DFT results

With SevenNet-l3i5+D3(BJ) (machine-learned potential), we obtain for ScBiO₄ (space group I-4) an atomic volume of 28.3 Å³ per atom.
With DFT (PBEsol), we obtain for Rb₅AgTe₃ (space group P-62m) (at 2 GPa) an atomic volume of 39.8 Å³ per atom.
When Sr2RuO4 (I4/mmm) is measured, the volume is 13.56 Å³/atom (diffraction). With MACE-MPA-0 (machine-learned potential), we obtain for layered perovskite Sr₂RuO₄ (space group I4/mmm) an atomic volume of 14.1 Å³ per atom.
Calculations on RhCo₄Ni (space group P3m1) (at 4 GPa) with PET-OMat-S (machine-learned potential) yield an atomic volume of 11.3 Å³ per atom.